First-principles data

compound & symmetry & case & experiment & functional & remark & result \\
\hline
Ir$_3$Zn$_4$ & R$\bar{3}$m, No. 166 & - & - & DFT-r2SCAN & - & electronic density of states near the Fermi level (within about 0.2 eV) 0.591 states/eV per atom; arithmetic mean of the Voigt and Reuss shear moduli 47.90 GPa; Young's modulus (Voigt–Reuss–Hill average) 132.0 GPa; elastic modulus C$_{11}$ 275.0 GPa; elastic modulus C$_{12}$ 158.6 GPa; elastic modulus C$_{13}$ 123.2 GPa \\
C$_{18}$H$_{10}$Cl$_2$ & P$\bar{1}$, No. 2 & 4 GPa & - & r²SCAN+rVV10 & - & calculated bandgap energy 0.9 eV \\
Ba2ZnWO6 & Fm-3m & - & - & DFT-PBEsol & - & ΔH$_f$ -2.6 eV atom⁻¹ \\
Fe6C3N2 & R-3m & on the lattice of Al6C3N2 & - & vdW-DF-cx & - & magnetic moment per atom 0.8 μB/atom \\
Li2Si3O7 & Pbcm & - & a = 5.997, b = 4.869, c = 19.648 Å (298 K, diffraction, on the paper's own axes) & DFT-HSE06 & - & lattice parameter a 5.987 Å; lattice parameter b 4.891 Å; unit-cell parameter c 19.70 Å; mass per unit volume 2.419 g/cm^3; average distance from each atom to its closest neighbor 1.656 Å; shortest bond length from O to its first coordination sphere 1.579 Å \\
La$_4$PtO$_8$ & Cmmm, No. 65 & lattice fixed to that of La$_4$NiO$_8$ & - & DFT-r2SCAN & - & average distance from each atom to its closest neighbor 2.140 Å; average Pt-site bond length (6 nearest neighbors) 1.997 Å \\
Pt$_3$Ni$_3$Cd$_2$ & Pmmm, No. 47 & FM state & - & DFT-r2SCAN & doubtful & ΔH$_f$ -0.1 eV atom⁻¹ \\
Mn$_3$Ni$_5$ & R$\bar{3}$m, No. 166 & 2.5 GPa & - & DFT-PBEsol & - & electronic density of states near the Fermi level (within about 0.2 eV) 1.736 states/eV per atom; spin polarization ratio near the Fermi energy -0.96 % \\